{"compound": "magnesium cadmium zinc telluride (Mg2CdZnTe4)", "space_group": "Cm", "system": "-1.5% uniaxial strain along [010]", "method": "DD-RSH-CAM", "calculated minimum direct band gap [eV]": 2.706}
{"compound": "YTlSe2", "space_group": "P63/mmc", "system": "+2% biaxial strain in the (0001) plane, other dimensions held", "method": "HSE", "calculated minimum direct band gap [eV]": 2.717}
{"compound": "cristobalite-type PNO", "space_group": "I212121", "method": "r²SCAN", "calculated minimum direct band gap [eV]": 6.280}
{"compound": "ordered Ge0.5Si0.5C", "space_group": "P-6m2", "system": "+1% uniaxial strain along [11-20]", "method": "LMBJ", "calculated minimum direct band gap [eV]": 2.271}
{"compound": "indium aluminum arsenide (InAl2As3)", "space_group": "Imm2", "system": "-3.6% biaxial strain in the (001) plane, other dimensions held", "method": "HSE", "calculated minimum direct band gap [eV]": 2.056, "E(ε) − E(0) [meV/atom]": 34.30, "average in-plane stress (σ_xx + σ_yy)/2 (tensile > 0) [GPa]": -6.674}
{"compound": "Ti2Pt2GeSi", "space_group": "R3m", "method": "HSE", "calculated minimum direct band gap [eV]": 2.028}
{"compound": "antipolar orthorhombic ZrO2", "method": "GW (G₀W₀@r2SCAN)", "calculated minimum direct band gap [eV]": 5.460, "experiment": "ZrO2 (monoclinic, P21/c): smallest direct gap 5.3 eV (electron energy loss spectroscopy)"}
{"compound": "magnesium mercury zinc selenide (Mg2HgZn2Se5)", "space_group": "R3m", "system": "+3% uniaxial strain along [11-20], other dimensions held", "method": "HSE", "calculated minimum direct band gap [eV]": 1.361, "E(ε) − E(0) [meV/atom]": 5.868, "applied uniaxial stress (σ > 0 for tension) [GPa]": 2.393}
{"compound": "ScSeF", "space_group": "C2/m", "system": "+2.25% biaxial strain in the (001) plane, other dimensions held", "method": "PBEsol0", "calculated minimum direct band gap [eV]": 3.384}
{"compound": "CdHgSeTe", "space_group": "R3m", "system": "+3% biaxial strain in the (0001) plane", "method": "HSE", "calculated minimum direct band gap [eV]": 0.279, "E(ε) − E(0) [meV/atom]": 13.90, "average in-plane stress (σ_xx + σ_yy)/2 (tensile > 0) [GPa]": 2.252}
{"compound": "Ba2CaS3", "space_group": "P-3m1", "method": "LDA", "calculated minimum direct band gap [eV]": 2.077}
{"compound": "tin cadmium telluride (SnCdTe2)", "space_group": "P3m1", "method": "HSEsol", "calculated minimum direct band gap [eV]": 1.435}